First-principles data

formula, symmetry, system, method, result, measured
Ba2TaN3, No. 15, -, r²SCAN, ρ 6.79 g/cm^3; ΔE vs. competing phases -256 meV atom⁻¹; cohesive energy of the solid 5.72 eV per atom, -
Ta2NbW2Re4(1 1 0) surface, No. 139, -, r²SCAN, surface formation energy 3.16 J/m², -
RbHfON, No. 129, -, r2SCAN+rVV10, formation enthalpy -2.23 eV per atom, -
HfTi2VO6, No. 146, -, r²SCAN, highest magnetic moment on any atom 1.98 μ_B; net magnetization 0.11 T; unsigned degree of spin polarisation at EF 100 %; FM stabilisation energy against the most favourable competing order 19 meV per magnetic atom, -
iron dititanate, No. 63, -, r²SCAN, ρ 4.20 g/cm^3; ΔE vs. competing phases 17 meV atom⁻¹; cohesive energy of the solid 6.37 eV per atom, -
ZrSn2(1 3 1) surface, No. 63, -, r²SCAN, work function φ 4.25 eV, -
Ti4GeN2, No. 63, -, r²SCAN, volume per atom 12.3 Å3/atom, -
YHf3N5, No. 8, -, r²SCAN, ρ 9.46 g/cm^3; ΔE vs. competing phases 24 meV atom⁻¹; cohesive energy of the solid 7.16 eV per atom, -
TiIrPt2, No. 123, -, r²SCAN, formation enthalpy -0.86 eV per atom, -
Hf4Zr2N5, No. 12, dilute Cu solute, r²SCAN, E_sol(Cu) 1.61 eV; Cu solution enthalpy at saturation 2.06 eV; Cu solute misfit volume ΔV 12.1 Å^3; ΔH_sol(saturation) − ΔH_sol(elemental reference) 0.45 eV, -
Sc6Ti3C7, No. 162, -, r²SCAN, volume per atom 13.5 Å3/atom, -
Bi2OSe2, No. 129, -, HSE06+D3, computed energy band gap 1.02 eV, -
cubic samarium oxide, -, -, r²SCAN, ρ 7.09 g/cm^3; ΔE vs. competing phases -485 meV atom⁻¹, density = 7.255 g/cm³ (cubic)
Zr2Fe3Al, No. 194, -, r²SCAN, ρ 6.83 g/cm^3; ΔE vs. competing phases -8 meV atom⁻¹; cohesive energy of the solid 5.14 eV per atom; total density of states (TDOS) at EF 0.57 per eV per atom, -
LiCaLaTeO6(1 0 0) surface, No. 7, -, r²SCAN, surface formation energy 0.99 J/m², -
Cu2InGaO4, No. 164, -, HSE06, computed minimum vertical gap between the valence and conduction bands 3.02 eV; ρ 6.32 g/cm^3; ΔE vs. competing phases 53 meV atom⁻¹, -
Ba3V6O17(O2), No. 1, -, r²SCAN, formation enthalpy -2.70 eV per atom, -
HfZrO4, P-4m2, (001) surface, r²SCAN, surface formation energy 1.41 J/m², -
MgPt2Al, No. 225, -, r²SCAN, ρ 12.37 g/cm^3; cohesive energy of the solid 5.14 eV per atom; total density of states (TDOS) at EF 0.371 per eV per atom, -
lithium zirconate, No. 70, -, PBE0, computed energy band gap 6.72 eV, "Li2ZrO3 (C2/c): smallest direct gap = 5.5 eV (powder, UV-vis diffuse reflectance)"
ZrNi2P2, No. 139, -, r²SCAN, volume per atom 12.9 Å3/atom, -
ThP2, No. 62, -, r²SCAN, volume per atom 22.0 Å3/atom, -
MgIr2S4, No. 227, -, r²SCAN, bulk modulus 116 GPa, -
TiWC2, No. 166, neutral point defect Vac_C, r2SCAN with the RPA's correction, vacancy formation energy for the most electronegative species with RPA correction 0.57 eV, -